First-principles data

Crystal, Symmetry, Case, Theory, Result, observed
hexagonal ZnSrGe, "P6_3/mmc, hexagonal", -, r2SCAN+rVV10, plasmonic quality −ε1/ε2 at 633 nm 0.00; reflectance at 633 nm 54 %; transmittance of daylight through a film 10 nm thick 21 %; contrast of the reflectance between polarisations at 633 nm 10 points, -
Na2Zr(BO3)2, R-3, -, HSE06, calculated band gap 6.31 eV, -
PbCl2-type ZrSb2, -, -, r2SCAN+rVV10, formation energy -0.66 eV per atom, -
CaGeSe2, Pm, -, r2SCAN+rVV10, "hole mass in the heaviest direction 0.63 mₑ; holes' distance to the next band at their edge 2.04 eV; electrons' least distance to the next band, among the states near their edge 0.47 eV; holes' least distance to the next band, among the states near their edge 1.92 eV; distance from the electrons' edge to the other spin's 0.00 eV; distance from the holes' edge to the other spin's 0.00 eV", -
beta-UCdO4, -, -, HSE06, calculated least direct gap 3.90 eV, -
monoclinic CrCs3N3, "C2/m, monoclinic", -, r2SCAN, volume 23.8 Å³ per atom, -
rhombohedral Y3Li4S5, "R-3m, rhombohedral", -, r2SCAN+rVV10, width of the clear window above the lowest plasmon 1.32 eV; width of the hyperbolic range of photon energy 1.41 eV; chroma C* 32; lightness L* 70; redness a* -23; yellowness b* 22, -
hexagonal InZnCa, "P6_3/mmc, hexagonal", -, r2SCAN, density 5.12 g/cm³; cohesive energy 2.43 eV/atom; states at Fermi level 0.339 per eV per atom, -
monoclinic Ga2O3, -, -, HSE06, volume 10.5 Å³ per atom, "volume 10.44 Å³/atom (273 K, diffraction)"
NaLi5Sn2, R-3m, -, r2SCAN, volume 19.1 Å³ per atom, -
rhombohedral Tl2GeTeO6, "R3, rhombohedral", -, HSE06, magnetic moment 0.00 μB per atom, -
Si6XeO12, R-3, -, HSE06, calculated least direct gap 7.54 eV, -
ZrNiPd2, I4/mmm, -, r2SCAN, magnetic moment 0.00 μB per atom, -
monoclinic TaHfTe6, "Pm, monoclinic", -, r2SCAN+rVV10, magnetic moment 0.00 μB per atom, -
Zr3O, R-3c, -, PBEsol, rise of pressure for each kelvin at fixed volume and 300 K by PBEsol 2.80 MPa/K; absolute value of the change of pressure for each kelvin at fixed volume and 300 K by PBEsol 2.80 MPa/K, -
orthorhombic Te2SeO7, "Pmn2_1, orthorhombic", -, r2SCAN+rVV10, density 4.92 g/cm³; energy above competing phases 37 meV/atom; cohesive energy 3.70 eV/atom, "density 4.82 g/cm³ (directly measured density, not X-ray)"
rhombohedral H3OPbI3, "R-3, rhombohedral", -, r2SCAN, magnetic moment 0.00 μB per atom, -
Pb2O3, R-3, -, r2SCAN, formation energy -1.08 eV per atom, Pb2O3 (P21/c): formation enthalpy -491.7 kJ/mol (298 K)
monoclinic TiTeO4, "C2/c, monoclinic", -, r2SCAN+D4, magnetic moment 0.00 μB per atom, -
RbNaF2, P4/nmm, -, HSE06, calculated least direct gap 7.91 eV, -
rhombohedral LuOCl, "R-3m, rhombohedral", -, r2SCAN+D4, volume 18.3 Å³ per atom, -
orthorhombic MgSrF4, "Cmc2_1, orthorhombic", -, PBEsol, density 3.91 g/cm³, "MgSrF4 (Cmcm): density 3.9 g/cm³ (X-ray density, X-ray powder diffraction)"
Ba2Ti2SiO8, Pc, gap: HSE06, the Bethe-Salpeter equation (on r2SCAN's bands), binding energy of the lowest singlet exciton by the Bethe-Salpeter equation 1.770 eV; height of the first bright exciton above the lowest singlet 332 meV; separation of the lowest singlet from the first that isn't dark 0.000 meV; total oscillator strength of the first bright exciton 0.40 per nm³; best-polarised oscillator strength of the first bright exciton 1.2 per nm³; height of the lowest singlet exciton above the lowest triplet 110.3 meV, -
Li2Pd3PtH2, P4/mmm, -, PBEsol, density 10.28 g/cm³; states at Fermi level 0.46 per eV per atom, -